{"formula": "PdNiAlBi (110)", "sg": "Pmn2_1", "case": "d_slab = 10.5 Å", "xc": "MACE-MPA-0 (machine-learned potential)", "E_surf [J/m2]": 0.8}
{"formula": "ferroelectric lithium tantalate", "xc": "DFT (PBE)", "volume per atom [Å3/atom]": 11, "measured": "volume 10.56 Å³/atom (diffraction)"}
{"formula": "InSbSe2Te", "case": "sheet", "xc": "DFT-LDA", "remark": "doubtful", "valence band maximum below the vacuum level [eV]": 5.8}
{"formula": "iron (001)", "sg": "Fm-3m", "case": "d_slab = 18.7 Å", "xc": "EAM (force field)", "E_surf [J/m2]": 1.6, "measured": "Fe (Im-3m): mean surface energy 2 J/m² (rounded value)"}
{"formula": "InBPAs", "sg": "P3m1", "xc": "DFT (r2SCAN)", "remark": "doubtful: the gap is so narrow that the bands may be crossed or inverted", "calculated band gap [eV]": 0.1}
{"formula": "quartz-type germania", "xc": "DFT (PBE)", "lattice parameter a [Å]": 5.090, "lattice parameter c [Å]": 5.768, "mass per unit volume [g/cm³]": 4.028, "mean NN distance [Å]": 1.767, "closest atom–atom distance [Å]": 1.767, "measured": "a = 4.984, c = 5.648 Å (α-quartz type), density 4.228 g/cm³ (α-quartz type, 298 K)"}
{"formula": "Ti2Nb2CoRu3", "sg": "Fmmm", "xc": "DFT (PBE)", "net magnetic moment μ [Bohr magnetons per atom]": 0.2}
{"formula": "WMoO4", "sg": "Cm", "case": "2D form, 5-layer slab", "xc": "r2SCAN+D3(BJ)", "EA [eV]": 5.5}
{"formula": "Ga4AlP3Sb2", "sg": "Cm", "xc": "PET-OMAD-S+D3(BJ) (machine-learned potential)", "bulk modulus B0 [GPa]": 70}
{"formula": "InGaS2", "case": "2D form", "xc": "DFT (r2SCAN)", "E_form [eV/atom]": -0.7}
{"formula": "SbTaS2Se2", "sg": "P-6m2", "case": "neutral sulfur antisite on the selenium site, 24 atoms per supercell, pure elements as reference", "xc": "rev-vdW-DF2", "remark": "doubtful: it includes the strain energy of another functional's geometry", "energy of formation [eV]": -0.7}
{"formula": "RuNi", "case": "thin film exposing the (101) face, ≈8-Å-thick layer, film plane {111} in the underlying cubic frame, outermost Ni exchanged for Al", "xc": "LDA (VWN)", "mean density of states in a window of roughly ±0.2 eV centred on EF [states/eV per atom]": 1.227}
{"formula": "Sc4AlInN6", "sg": "C2/m", "xc": "PET-OMat-S (machine-learned potential)", "speed of sound (shear waves, polycrystal) [km s⁻¹]": 5.064, "ΘD (elastic) [K]": 744.2}
{"formula": "TiSiN2O", "sg": "Cc", "case": "neutral O vacancy, 30-atom cell, from the pure elements", "xc": "DFT-LDA", "remark": "doubtful: it includes the strain energy of another functional's geometry", "energy of formation [eV]": 6.1}
{"formula": "Zn2SeTe", "sg": "P3m1", "xc": "RPBE", "volume per atom [Å3/atom]": 29}
{"formula": "In2NCl", "sg": "Pmn2_1", "case": "2D form, 1-layer", "xc": "HSE06@PBE", "EA [eV]": 4.3}
{"formula": "HfTiSe4 (110)", "sg": "I4_1/amd", "case": "d_slab = 6.2 Å", "xc": "DFT-LDA", "remark": "doubtful: it includes the strain energy of another functional's geometry", "E_surf [J/m2]": 0.3}
{"formula": "B20 NiSi", "sg": "P213", "xc": "DFT (PBE)", "volume per atom [Å3/atom]": 12, "measured": "NiSi (Pnma): volume 12.15 Å³/atom (diffraction)"}
{"formula": "Li2MgBi", "sg": "P4/mmm", "case": "substitutional lead on the bismuth site, 1 out of 8", "xc": "r2SCAN+rVV10", "remark": "doubtful", "mean density of states in a window of roughly ±0.4 eV centred on EF [states/eV per atom]": 0.257}
{"formula": "ilmenite potassium metaantimonate (10-11)", "case": "d_slab = 13.6 Å", "xc": "PBEsol+D3", "EA [eV]": 1.8}
{"formula": "CoFe", "sg": "P-6m2", "xc": "DFT (PBE)", "mean density of states in a window of roughly ±0.2 eV centred on EF [states/eV per atom]": 1.498, "average band velocity magnitude at EF [10⁵ m/s]": 2.254, "spin polarisation in the vicinity of the Fermi level [%]": -68.97, "maximum local spin moment [μ_B]": 2.450, "measured": "CoFe (Pm-3m): ordered moment 2.9 μB (for Fe, ordered alloy, neutron diffraction and magnetometer)"}
{"formula": "Cd8Zn4SeS7Te4", "sg": "P1", "xc": "HSE06@PBE", "calculated band gap [eV]": 1.6}
{"formula": "SrPt3O4", "sg": "Pm-3n", "xc": "DFT (r2SCAN)", "mean density of states in a window of roughly ±0.4 eV centred on EF [states/eV per atom]": 0.199}
{"formula": "Pb2Bi2Te5 (010)", "sg": "Cm", "case": "d_slab = 12.7 Å", "xc": "HSE06@PBE", "valence band maximum below the vacuum level [eV]": 5.1}
{"formula": "Ba3Ta2O8", "sg": "R-3m", "xc": "DFT (PBE)", "remark": "doubtful", "reciprocal of the direction-averaged inverse hole effective mass [m_0]": 2.551}
{"formula": "WMoTe3Se", "case": "2D form", "xc": "MACE-MPA-0+D3(BJ) (machine-learned potential)", "mixing energy relative to isostructural WMoSe4 and WMoTe4 sheets [meV atom⁻¹]": 10.57}
{"formula": "HfSSe", "sg": "P3m1", "case": "2D form, 4-layer slab", "xc": "PBE+D3(BJ)", "calculated band gap [eV]": 0.6}
{"formula": "WMo3N2 (100)", "sg": "Imm2", "case": "d_slab = 4.2 Å", "xc": "RPBE", "vacuum work function [eV]": 3.3}
{"formula": "BaSrCd2", "sg": "Fm-3m", "xc": "PBE+D3", "E_form [eV/atom]": -0.3}
{"formula": "zinc thiogallate", "case": "thin film exposing the (101) face, around 9 Å in thickness, indices relative to the ordered structure's axes", "xc": "DFT-LDA", "EA [eV]": 4.5}
{"formula": "TaMoS2Se2", "sg": "P-6m2", "case": "under -3% of biaxial strain in the (0001) plane (on the ordered crystal's own axes)", "xc": "DFT (PBE)", "remark": "doubtful", "mean density of states in a window of roughly ±0.4 eV centred on EF [states/eV per atom]": 0.433}
{"formula": "GaSe", "sg": "P-6m2", "case": "sheet, 2 layers", "xc": "LDA+SOC", "EA [eV]": 4.3, "measured": "GaSe (phase not stated): electron affinity 3.35 eV"}